* barium chlorite in #5: DFT (r2SCAN) volume 18 Å^3/atom
* iridium(III) bromide in #148: r2SCAN+rVV10 volume 26 Å^3/atom [experiment: IrBr3 (C2/m): volume = 25.96 Å³/atom (diffraction)]